First-principles data

1. tetragonal Nb2Hf2CN3 [I4/mmm, No. 139], at 10 GPa: r2SCAN theoretical bandgap 0.00 eV
2. CsCl-type PdMg [Pm-3m, No. 221]: optB88-vdW volume per atom 16.0 Å^3/atom [observed: volume = 15.78 Å³/atom (diffraction)]